DFT results

r²SCAN run on Zr4PtGa3 [Pmm2] finished: a = 3.872 Å, cell length b = 3.875 Å, c-axis length = 10.31 Å
r²SCAN run on hexagonal ordered LaNiGe₀.₅Si₀.₅ [P-6m2, hexagonal], Pt_Ni defect (next to 3 Ge), site fraction 1/8 finished: a = 4.110 Å, c-axis length = 8.693 Å, average distance from the impurity site to the 3 nearest atoms = 2.506 Å, relative variation of the volume per atom = 1.228 %
r²SCAN+D3(BJ) run on 3R-TaSe2 [R3m], In substituting for Ta, 8.33% In finished: a = 3.473 Å, c-axis length = 19.36 Å, average distance from the impurity site to the 6 nearest atoms = 2.756 Å, relative variation of the volume per atom = 1.901 %
PBEsol run on TaCo2Ga [Fm-3m] finished: a = 5.879 Å, calculated density = 12.05 g/cm3, mean distance to the closest neighbouring atom = 2.546 Å, shortest interatomic distance = 2.546 Å; vs measured: a = 5.923 Å (diffraction)